{"formula": "TiSiO4", "sg": "Pmma", "xc": "HSEsol", "calculated smallest direct gap [eV]": 4.912}
{"formula": "In4Te2SeS", "sg": "Cm", "xc": "PBE+D3(BJ)", "bulk modulus [GPa]": 25}
{"formula": "WNbSe3Te", "sg": "P3m1", "case": "+3% biaxial strain in the (0001) plane", "xc": "rev-vdW-DF2", "strain normal to the (0001) plane [%]": -1.305}
{"formula": "ScAlO3", "sg": "R3m", "case": "+1% uniaxial strain along [11-20]", "xc": "GGA-PBEsol", "remark": "doubtful", "mean electron mass [electron masses]": 1.53}
{"formula": "orthorhombic LiInSe2", "xc": "PBE+rVV10L", "volume [Å³ per atom]": 26.6}
{"formula": "Ag5CuSn2", "sg": "Pmm2", "case": "+1.5% [100] uniaxial strain", "xc": "GGA-PBEsol", "density of states within about 0.2 eV of the Fermi level [states/eV per atom]": 0.260, "energy relative to the unstrained cell [meV/atom]": 1.170, "uniaxial stress, positive in tension [GPa]": 1.510}
{"formula": "GeSSe", "case": "two-dimensional (2D) nanosheet, in-plane strain: -3%, biaxial", "xc": "PBE+D3(BJ)", "remark": "doubtful", "energy relative to the unstrained cell [meV/atom]": 18.00}
{"formula": "BaTiO3", "sg": "Amm2", "case": "-2.4% uniaxial strain along [100]", "xc": "GGA-PBE", "volume [Å³ per atom]": 13.6, "measured": "unstrained BaTiO3 (Amm2): volume 12.87 Å³/atom (diffraction)"}
{"formula": "Ca", "sg": "Im-3m", "xc": "r²SCAN", "lattice constant a [Å]": 4.430, "density [g/cm³]": 1.532, "mean distance to the nearest neighbour [Å]": 3.836, "measured": "a = 4.48 Å (β, bcc, above 443 C), density 1.52 g/cm³ (bcc, 753 K)"}
{"formula": "MnI2", "sg": "C2/m", "case": "-0.8% [010] uniaxial strain", "xc": "LDA", "net moment [μB per atom]": 0.00}
{"formula": "PbSi5C6", "sg": "P31m", "xc": "PET-OMAD-S+D3(BJ) (machine-learned potential)", "remark": "without LO-TO splitting", "top optical phonon [cm⁻¹]": 888}
{"formula": "PdNi2Si6", "sg": "I4/mmm", "case": "at 4.5 gigapascals", "xc": "PET-OMAD-S (machine-learned potential)", "volume [Å³ per atom]": 13.6}
{"formula": "Pb2ZrTiO6", "sg": "P4mm", "case": "ε_biax = -3.6% in the (100) plane, all other strains zero", "xc": "GGA-PBEsol", "calculated band gap [eV]": 1.61}
{"formula": "HfSn3O8", "sg": "I-42m", "case": "at 7.5 gigapascals", "xc": "GGA-PBEsol", "hole mass (harmonic mean over directions) [m_e]": 1.797}
{"formula": "NbN", "sg": "P6_3/mmc", "case": "lattice fixed to that of MoN", "xc": "GGA-PBEsol", "mean distance to the nearest neighbour [Å]": 2.157, "mean distance from the Nb site to its 6 nearest neighbours [Å]": 2.157}
{"formula": "InGaAlN3", "sg": "Cc", "case": "+0.8% [010] uniaxial strain", "xc": "GGA-PBE", "volume [Å³ per atom]": 12.7}